Formula & Symmetry & System & Functional & Remark & Result & experiment \\
\hline
Cs₂RbTaO₈ & No. 121 & biaxially strained by +3% in the (001) plane & PBE & - & electron effective mass 1.20 m_e & - \\
Tl2Ba2CuO6 & Cmce & -0.8% biaxial strain in the (001) plane & PBE & - & lattice constant a 5.469 Å; lattice constant b 23.66 Å; lattice constant c 5.618 Å; density 7.703 g/cm³; mean distance to the nearest neighbour 2.150 Å; shortest distance from Tl to its first shell of neighbours 2.030 Å & Tl2Ba2CuO6 (Cmce): a = 5.465, b = 23.246, c = 5.497 Å (diffraction, on the paper's own axes); unstrained Tl2Ba2CuO6 (I4/mmm): density = 8.06 g/cm³ \\
C11b Cr2Al & I4/mmm & - & r2SCAN & - & lattice constant a 2.920 Å; lattice constant c 8.642 Å; density 5.903 g/cm³; mean distance to the nearest neighbour 2.436 Å & a = 3, c = 8.63 Å (C11), density = 5.633 g/cm³ (X-ray) \\
Ta5VN6 & P-6 & +0.5% uniaxial strain along [1-100] & PBEsol & - & density of states within about 0.4 eV of the Fermi level 0.183 states/eV per atom; energy relative to the unstrained cell 0.337 meV/atom; uniaxial stress, positive in tension 2.144 GPa & - \\
NiCu2Zn & P4/mmm & +2% biaxial strain in the (001) plane & PET-MAD-S 1.6 (machine-learned potential) & - & energy relative to the unstrained cell 4.966 meV/atom; mean in-plane stress, positive in tension 3.151 GPa & - \\
Co₂Ni₃Si₁₀ & No. 71 & uniaxial [010] strain of +2.4% & GFN1-xTB (tight binding) & - & volume 14.4 Å³/atom & - \\
ordered W₀.₂₅Mo₀.₇₅C & No. 25 & biaxially strained by +0.8% in the (001) plane & SevenNet-0 (machine-learned potential) & - & energy relative to the unstrained cell 2.429 meV/atom; mean in-plane stress, positive in tension 4.551 GPa & - \\
AgAlSeS & No. 24 & - & MACE-MPA-0 (machine-learned potential) & - & shear modulus (Hill average) 16.02 GPa; Young's modulus (Hill average) 43.63 GPa; Poisson's ratio (Hill average) 0.362; longitudinal speed of sound in a polycrystal 4.130 km/s; transverse speed of sound in a polycrystal 1.921 km/s; elastic Debye temperature 224.8 K & - \\
CdHg₂Te₃ & No. 156 & - & WC & - & volume 35.3 Å³/atom & - \\
WSe3 & P-421m & -0.8% biaxial strain in the (001) plane & PBE+D3(BJ) & doubtful: the gap is so narrow that the bands may be crossed or inverted & theoretical smallest direct gap 0.361 eV & - \\
BiSbTe3 & - & sheet, +0.5% biaxial strain in its plane & PBEsol & - & theoretical band gap 0.71 eV & - \\
CdS & No. 194 & - & revPBE & - & elastic constant C33 134.3 GPa; elastic constant C44 7.69 GPa & - \\